DFT results

Q: What does DFT (PBEsol) give for rhombohedral LaRbS₂ in R-3m (-1.6% uniaxial strain along [0001])?
A: The electron effective mass is 0.64 m_0.

Task: estimate the MACE-MPA-0 (machine-learned potential) result for Pd3As2Se2 in C2/m.
Answer: average volume per atom 19.7 Å³/atom

Task: estimate the MACE-MPA-0 (machine-learned potential) result for cubic CoCrRuSi in F-43m.
Answer: Voigt–Reuss–Hill shear modulus 60.19 GPa, aggregate Young's modulus Y (VRH) 165.4 GPa, elastic stiffness constant C11 255.0 GPa, elastic stiffness constant C12 200.6 GPa, elastic stiffness constant C44 101.6 GPa and Hill-averaged Poisson ratio 0.374

Q: What does PET-MAD-S 1.6 (machine-learned potential) give for CsCuCl2 in Cmcm?
A: The average volume per atom is 26.9 Å³/atom.

Q: What does DFT (PBEsol) give for Pb2SeTe in R-3m (+2% biaxial strain in the (0001) plane, other dimensions held) (remark: without LO-TO splitting)?
A: The highest Γ-point phonon frequency is 116 cm-1.

Task: estimate the DFT (PBEsol) result for Ga2AlN3 in P3m1 (+1.5% biaxial strain in the (0001) plane).
Answer: theoretical band gap 2.27 eV
In experiments on Ga2AlN3 (alloy, P63mc), the band gap is 4.09 eV (film, photoluminescence peak).

Q: What does r2SCAN+rVV10 give for trigonal AlGaNP in P3m1 (-1% biaxial strain in the (10-10) plane)?
A: The average volume per atom is 15.2 Å³/atom.

Q: What does GFN1-xTB (tight binding) give for trigonal C₄Si₃Ta in P3m1?
A: The average volume per atom is 11.9 Å³/atom.

Q: What does DFT-LDA give for trigonal HgPbSSe in P3m1?
A: The average volume per atom is 31.4 Å³/atom.

Task: estimate the DFT (PBE) result for rhombohedral GaInO₃ in R32 (-1.2% biaxial strain in the (0001) plane).
Answer: E(ε) − E(0) 3.959 meV per atom and average in-plane normal stress (+ tensile, − compressive) -4.335 GPa

Task: estimate the r2SCAN meta-GGA result for tetragonal Ba₂Cu₃LuO₆ in P4/mmm (-0.8% biaxial strain in the (001) plane).
Answer: (001) out-of-plane strain 0.696 %

Q: What does r2SCAN+D3(BJ)-ATM give for trigonal Pt₃S₂Se₄ in P3m1 (remark: doubtful: it relaxed to a cell whose proportions differ from the given one's by over 8%)?
A: The average volume per atom is 20.6 Å³/atom.

Task: estimate the DFT (PBEsol) result for cubic CdGa₄MgO₈ in F-43m.
Answer: unit-cell edge length a 8.511 Å, density 5.857 g/cm^3, mean nearest-neighbour distance 2.009 Å, distance from cadmium to the closest atom in its first coordination shell 2.104 Å and distance from Cd to its farthest first-shell neighbor 2.104 Å

Task: estimate the PET-MAD-S 1.6 (machine-learned potential) result for tetragonal AsAuCl₆Cs₂ in P4/mmm.
Answer: average volume per atom 29.0 Å³/atom

Q: What does r2SCAN meta-GGA give for monoclinic BaLuMn₄O₇ in Cc?
A: The magnetic moment per atom is 0.08 Bohr magnetons per atom.

Task: estimate the rev-vdW-DF2 result for hexagonal GST147 in P-3m1 (+2% biaxial strain in the (0001) plane, other dimensions held).
Answer: E(ε) − E(0) 7.447 meV per atom and average in-plane normal stress (+ tensile, − compressive) 1.795 GPa